According to DFT (PBEsol), N2H8AtCl (F-43m) (remark: without LO-TO splitting) has a highest Γ-point phonon frequency of 3127 1/cm.

According to DFT (r2SCAN), La3Se2SF3 (R32) has a mass density of 5.853 g/cm^3, an average nearest-neighbor distance ⟨d$_{NN}$⟩ of 2.655 Å, a length of lattice vector a of 7.239 Å, a lattice constant c of 12.45 Å and a La-site bond length averaged over the 3 nearest neighbours of 2.413 Å.

At the hybrid DFT (HSE06) level, tetragonal ZnGa$_2$GeN$_4$ (I$\bar{4}$2m) (+4.5% equibiaxial strain in (001)) shows a calculated VBM–CBM gap of 2.55 eV. Experiment gives unstrained ZnGa2GeN4 (alloy, P63mc) a band gap of 3.02 eV.

According to DFT (r2SCAN), hexagonal RbLa$_2$TlSe$_4$ (P$\bar{6}$m2) (lattice parameters set to RbY$_2$TlSe$_4$ values) has a calculated minimum direct band gap of 2.440 eV.